DFT results

compound; space group; case; method; remark; result; experiment
intermetallic BaIn2; P4/nmm; under uniaxial strain of -3% in the [110] direction; PET-OMAD-S (machine-learned potential); -; V/N 32.6 Å³/atom; -
copper indium aluminum oxide Cu3In2AlO6; C2/m; under 3 GPa pressure; AM05; -; effective mass of electrons 0.48 mₑ; -
In5B2P4As3; R3m; -; PET-OMat-S (machine-learned potential); -; "polycrystalline shear modulus in the Voigt-Reuss-Hill approximation 13.33 GPa; Hill-averaged Young's modulus 37.26 GPa; elastic constant C11 65.63 GPa; elastic constant C12 59.97 GPa; elastic constant C13 40.13 GPa; elastic constant C33 146.2 GPa"; -
HfTaCSi; R3m; -; PET-MAD-S 1.6 (machine-learned potential); -; lowest zone-center optical phonon frequency (negative if imaginary) 114.0 cm⁻¹; -
MnCuZnAl; P4mm; at 8 GPa; MACE-MPA-0 (machine-learned potential); -; V/N 12.5 Å³/atom; -
L10 FePt; -; -; r²SCAN; -; magnetization M 1.75 μ_B/atom; net moment = 1.7 μB/atom
rutile SnO2; P42/mnm; strained +2.25% in shear between [100] and [001]; PET-OMat-S (machine-learned potential); -; "elastic strain energy 1.692 meV atom⁻¹; shear component of the stress tensor 1.915 GPa"; -
intermetallic CoRu2Ni; P3m1; -; PBEsol; -; magnetization M 0.45 μ_B/atom; -
WNbCN; Pm; -; PBEsol; -; V/N 11.4 Å³/atom; -
yttrium indium hafnium nitride Y2InHf2N5; R-3m; -; PBE; -; V/N 14.5 Å³/atom; -
gallium aluminum oxide GaAlO3; Cm; +2% biaxial strain parallel to (100); PBE; -; "elastic strain energy 6.233 meV atom⁻¹; average in-plane stress (tensile positive) 4.942 GPa"; -
indium gallium aluminum oxide InGa2AlO6; Cm; -1.6% biaxial strain parallel to (001); PBE; -; "longest Al bond length in the first coordination shell 1.863 Å; out-of-plane strain normal to (001) 1.385 %"; -
TiSn3S7Se; P3m1; -; HSE03; -; calculated band gap 0.69 eV; -
palladium tantalum niobium sulfide PdTaNbS6; -; sheet; optB86b-vdW; -; calculated band gap 0.00 eV; -
magnesium yttrium telluride MgY2Te4; P-6m2; -; PBE; doubtful; "relative permittivity εr (electronic contribution, averaged over directions) 6.918; long-wavelength index of refraction (isotropic average) 2.630"; -
magnesium zinc iridium oxide MgZnIr4O8; F-43m; -; PBEsol+U; -; V/N 11.4 Å³/atom; -
TaSiC2; P3m1; -2.4% biaxial strain parallel to (0001); PBEsol; -; "electronic density of states near the Fermi level (within about 0.4 eV) 0.308 states/eV per atom; elastic strain energy 20.20 meV atom⁻¹; average in-plane stress (tensile positive) -11.29 GPa"; -
ScSi2TaO8; I-4m2; uniaxially strained by +2% along [001], zero transverse strain; MACE-MPA-0+D3(BJ) (machine-learned potential); -; "elastic strain energy 5.933 meV atom⁻¹; uniaxial stress (+ tensile, − compressive) 8.715 GPa"; -
Al4TeSeP2; Fmm2; under 1.5 GPa pressure; PBEsol; -; "cell parameter a 6.192 Å; lattice parameter b 9.414 Å; c-axis length 10.96 Å; volumetric mass density 3.914 g/cm³; average distance from each atom to its closest neighbor 2.461 Å; minimum distance from Al to its nearest neighbors 2.360 Å"; -
Ta3Ni4; R-3; -; PBE; -; E_f -0.20 eV/atom; -
PdNiGeSi; Pmn21; +0.8% biaxial strain parallel to (001); PBEsol; -; "cell parameter a 3.474 Å; lattice parameter b 5.500 Å; c-axis length 5.865 Å; volumetric mass density 7.879 g/cm³; average distance from each atom to its closest neighbor 2.367 Å; minimum distance from Ge to its nearest neighbors 2.404 Å"; -
Ag2PNS4; Cm; -0.8% biaxial strain in the (001) plane; PBE+D3(BJ); -; "cell parameter a 9.281 Å; lattice parameter b 3.460 Å; c-axis length 9.236 Å; volumetric mass density 4.368 g/cm³; average distance from each atom to its closest neighbor 2.034 Å; minimum distance from N to its nearest neighbors 1.642 Å"; -
rock-salt SrS; Fm-3m; +3% uniaxial strain along [001]; LAK; -; "direction-averaged hole mass mh (harmonic mean) 0.614 mₑ; elastic strain energy 7.572 meV atom⁻¹; uniaxial stress (+ tensile, − compressive) 2.904 GPa"; -
1T-HfS2; P-3m1; strained +3.38% in shear between [1-100] and [0001]; PBE0; -; calculated band gap 2.46 eV; unstrained HfS2 (P-3m1): band gap = 1.7 eV
YSc2N3; Immm; -; LDA; -; B0 205 GPa; -
intermetallic HfTa; Cmmm; -; PBE; -; "cell parameter a 3.416 Å; lattice parameter b 4.809 Å; c-axis length 4.862 Å; volumetric mass density 14.95 g/cm³; average distance from each atom to its closest neighbor 2.949 Å"; -
intermetallic PdAu; R-3m; +1.6% biaxial strain parallel to (0001); PET-MAD-S 1.6 (machine-learned potential); -; "elastic strain energy 4.344 meV atom⁻¹; average in-plane stress (tensile positive) 2.596 GPa"; -
chromium hafnium zirconium nitride Cr2HfZrN4; Cmmm; -1.5% biaxial strain parallel to (001); SCAN; -; magnetization M 0.70 μ_B/atom; -
VOBr; -; sheet, +0.75% biaxial strain in its plane; LDA; -; "electronic density of states near the Fermi level (within about 0.2 eV) 0.827 states/eV per atom; spin polarization near the Fermi level 93.57 %; maximum spin magnetic moment on a single atom 1.845 μB; avg. in-plane σ2D (tension > 0) 1.242 N/m"; -
LuTaO4; P-4m2; -; PBE; -; direction-averaged hole mass mh (harmonic mean) 1.443 mₑ; -
Zn4Se3S; P-43m; -; PBEsol; -; V/N 21.6 Å³/atom; -
intermetallic NiCuSn2; Pmma; -; PBEsol; -; electronic density of states near the Fermi level (within about 0.2 eV) 0.426 states/eV per atom; -